Computed values

compound  space group  system  experiment  method  remark  result
Ga4Al3In3P4Sb6  Cm  external pressure of 6 GPa  -  HSEsol  -  calculated min. direct gap 0.778 eV
Pt2In  P63/mmc  -  -  vdW-DF3-opt2  -  density of states within about 0.2 eV of the Fermi energy 0.292 states/eV per atom
C13H6Cl2N3O2  P21/c  ε_biax = -4.5% in the (001) plane  -  HSE06+D3  -  maximum first-shell bond length around nitrogen 1.157 Å
MnFe5Ni2  Pmmm  -  -  r2SCAN meta-GGA  -  net spin moment 2.4 Bohr magnetons per atom
SrAg4  I4/mmm  -  -  PET-MAD-S 1.6 (machine-learned potential)  -  ΔHf -0.1 eV atom⁻¹
Mn2Ni3Au3  Pmmm  -  -  SOGGA11  -  net spin moment 1.2 Bohr magnetons per atom
Pb5CdSe3Te3  P3m1  -  -  MACE-MPA-0 (machine-learned potential)  -  frequency of the lowest Γ-point optical mode (negative values denote imaginary frequencies) 22.18 cm-1
Hg6TeS5  P31m  -  -  r2SCAN meta-GGA  -  frequency of the lowest Γ-point optical mode (negative values denote imaginary frequencies) 19.69 cm-1
TlGeS3  P-31m  -  -  r2SCAN+D3(BJ)  -  ΔHf -0.3 eV atom⁻¹
AgCd2AlSe4  Cm  -  -  DFT (PBEsol)  -  ΔHf -0.5 eV atom⁻¹
Be2SSe  I-42d  -3% biaxial strain in the (100) plane  -  TASK  -  calculated min. direct gap 3.649 eV
TaMoNiAl  F-43m  under uniaxial strain of +0.75% in the [001] direction  -  vdW-DF-C09  -  V/N 15 Å³/atom
wurtzite boron monophosphide  P63mc  +6.75% [1-100]/[11-20] shear strain  -  HSE06 hybrid DFT  -  average nearest-neighbor distance 1.923 Å; minimum first-shell distance around P 1.923 Å; maximum first-shell bond length around phosphorus 1.983 Å
Mn3Co5  Pmm2  +3% biaxial strain in the (001) plane  -  MEAM (force field)  -  V/N 12 Å³/atom
15R-zinc(II) sulfide  -  under uniaxial strain of +1.5% in the [0001] direction  unstrained ZnS (15-layer polytype, R3m): volume 19.85 Å³/atom (diffraction)  HSE06 hybrid DFT  -  V/N 20 Å³/atom
C7H4Br2S  P21/m  -  -  r2SCAN+D3(BJ)  -  mean first-shell distance at the S site 1.668 Å
CaPdO3  P63mc  -  -  HSE06 hybrid DFT  -  calculated min. direct gap 3.627 eV; harmonic mean of the directional hole effective masses 1.995 mₑ
α-gallia  R-3c  ε_biax = -2.4% in the (10-10) plane  -  r2SCAN meta-GGA  -  energy relative to the unstrained structure 14.58 meV/atom; average in-plane stress (tensile positive) -10.03 GPa
Pt3Tl2SeS  R3m  -  -  r2SCAN meta-GGA  doubtful: it relaxed to a cell whose proportions differ from the given one's by over 8%  C33 15.29 GPa; C44 18.89 GPa; Poisson's ratio (Voigt–Reuss–Hill average) 0.370; vL (polycrystal) 1.938 km/s; transverse elastic wave velocity in the polycrystal 0.879 km/s; Debye temperature ΘD from the average sound velocity 105.1 K
SnSi3O8  C2  -  -  MACE-MPA-0 (machine-learned potential)  -  incompressibility 30 GPa
Cu2CdSiO2Te2  C2  -  -  r2SCAN meta-GGA  -  V/N 19 Å³/atom
Ba2GaNbO6  P4/mmm  under uniaxial strain of -1.6% in the [100] direction  -  r2SCAN meta-GGA  -  V/N 13 Å³/atom
USn3  P4/mmm  ε_biax = +3% in the (110) plane  unstrained USn3 (Pm-3m): volume 24.38 Å³/atom (diffraction)  SevenNet-0 (machine-learned potential)  -  V/N 26 Å³/atom
RbTlZn2Sb2  P-3m1  -  -  WC  doubtful: the gap is so narrow that the bands may be inverted  electron effective mass m* 0.04 mₑ
Ag2SnGeTe4  Fmm2  -  -  DFT (PBEsol)  -  density of states within about 0.2 eV of the Fermi energy 0.124 states/eV per atom; VRH shear modulus G 12.21 GPa; aggregate Young's modulus Y (VRH) 32.83 GPa; Poisson's ratio (Voigt–Reuss–Hill average) 0.345; vL (polycrystal) 2.911 km/s; transverse elastic wave velocity in the polycrystal 1.418 km/s
Cd3Zn2Se2Te3  Imm2  -  -  PET-OMat-S (machine-learned potential)  without LO-TO splitting  highest phonon wavenumber at q = 0 (without LO–TO splitting) 189 cm-1
KBaSrO6At  F-43m  -  -  r2SCAN meta-GGA  without LO-TO splitting  highest phonon wavenumber at q = 0 (without LO–TO splitting) 714 cm-1
RbClF  I4/mmm  -  -  DFT (PBEsol)  doubtful  harmonic mean of the directional hole effective masses 3.540 mₑ
TiAu2Al  P4/mmm  -  -  PBEsol+SOC  -  net spin moment 0.2 Bohr magnetons per atom
Fe4Co3  I4/mmm  -  -  GAM  -  net spin moment 2.4 Bohr magnetons per atom
HfPt2  I4/mmm  -  -  PET-OMAD-S (machine-learned potential)  -  ΔHf -1.0 eV atom⁻¹
NaZn2AlSe4  P1  -  -  r2SCAN meta-GGA  -  harmonic mean of the directional hole effective masses 0.655 mₑ